Computed values

1. orthorhombic lithium gallium arsenide (LiGa2As2) (Cmmm, No. 65): LDA density 5.586 g/cm³, mean distance to the nearest neighbour 2.602 Å, lattice constant a 4.843 Å, lattice constant b 13.31 Å, lattice constant c 2.733 Å, mean distance from the Li site to its 6 nearest neighbours 2.683 Å
2. orthorhombic yttrium manganese aluminum antimonide (Y2Mn2AlSb) (Amm2, No. 38): RPBE (remark: doubtful: it includes the strain energy of another functional's geometry) formation energy -0.31 eV/atom
3. rhombohedral Mg2AsI (R3m, No. 160): r2SCAN formation energy -0.80 eV/atom
4. trigonal yttrium ytterbium aluminum oxide (YYbAl2O6) (P-3m1, No. 164): PBEsol lowest optical phonon at the zone centre (negative if imaginary) 96.58 cm⁻¹, mean electronic relative permittivity 3.811, long-wavelength refractive index (mean over directions) 1.952, birefringence (extraordinary less ordinary index) -0.046
5. cubic niobium arsenide (NbAs2) (Pa-3, No. 205): HSE06 calculated band gap 0.00 eV [lab value: NbAs2 (C2/m): band gap = 0 eV (a metal, no gap)]
6. trigonal B2NAs (P3m1, No. 156): r2SCAN formation energy 0.12 eV/atom
7. hexagonal lanthanum lutetium silicide (La2Lu2Si3) (P-6m2, No. 187), pressure: 1.5 GPa: PBE volume 29.8 Å³/atom
8. LaScB2O6 (R-3): LDA calculated band gap 4.62 eV
9. trigonal zinc cadmium telluride (ZnCdTe2) (P3m1, No. 156), uniaxial strain ε = -1.5% along [11-20]: optB88-vdW electron effective mass 0.06 m_e
10. W3NbSi8 (P2/m): PBEsol volume 13.6 Å³/atom
11. calcite-type AlBO3 (R-3c, No. 167): PBEsol volume 7.9 Å³/atom [lab value: volume = 7.91 Å³/atom (diffraction)]
12. zinc blende AlN, uniaxial strain ε = -2% along [001]: PBE volume 10.6 Å³/atom [lab value: unstrained AlN (P63mc): volume = 10.43 Å³/atom (diffraction)]
13. cohenite (Fe3C): PET-OMat-S (machine-learned potential) volume 9.4 Å³/atom [lab value: volume = 9.71 Å³/atom (diffraction)]
14. orthorhombic C (Fmmm, No. 69), under +1.5% shear between [010] and [001]: GFN1-xTB (tight binding) energy relative to the unstrained cell -0.004 meV/atom, shear stress -0.010 GPa
15. monoclinic W3NbS4Te4 (Pm, No. 6), -1.2% (010) biaxial strain: r²SCAN+D3(BJ) density of states within about 0.4 eV of the Fermi level 0.312 states/eV per atom, energy relative to the unstrained cell 2.098 meV/atom, mean in-plane stress, positive in tension -1.296 GPa
16. tetragonal lead lanthanum scandium oxide (PbLaScO4) (I4mm, No. 107), uniaxially strained by +3% along [001], zero transverse strain: SevenNet-0 (machine-learned potential) energy relative to the unstrained cell 3.627 meV/atom, uniaxial stress, positive in tension 2.341 GPa